GGA-PBEsol run on ZnCaAs in C2/m, monoclinic, (010) facet, 6.3 Å thick film finished: CBM depth below vacuum = 3.43 eV
HSE run on CaCoPdGe2 in I-4m2 finished: theoretical band-gap energy = 0.00 eV
DD-RSH-CAM run on vacancy-ordered double perovskite Rb2TeI6 in P4/mnc finished: theoretical largest spacing between adjacent energy levels near the Fermi level = 2.968 eV, theoretical HOMO-LUMO energy gap ΔEHL = 2.968 eV; vs observed: optical gap 1.46 eV (300 K, diffuse reflectance)
HISS run on HfScP2 in I41/amd, tetragonal, (110) facet, 9.2 Å thick film finished: theoretical band-gap energy = 0.00 eV
HSE run on V4MnAl in P4/mmm finished: density of states within about 0.2 eV of the Fermi energy = 0.649 states/eV per atom
r²SCAN+D4+SOC run on AuAg5La2Ca in Amm2, orthorhombic (remark: doubtful: it includes the strain energy of another functional's geometry) finished: enthalpy of mixing ΔH_mix from the P6/mmm end members CaLa2Ag6 and CaLa2Au6 = -17.28 meV per atom
GGA-PBEsol run on cubic quadruple perovskite CdMn7O12, neutral oxygen vacancy, 40-atom cell, μi = μi(pure element) finished: defect formation energy = 3.90 eV
GGA-PBEsol run on Ag2Te2Se in P-1, P substituting for Te, 1 in 14 finished: density of states within about 0.4 eV of the Fermi energy = 0.487 states/eV per atom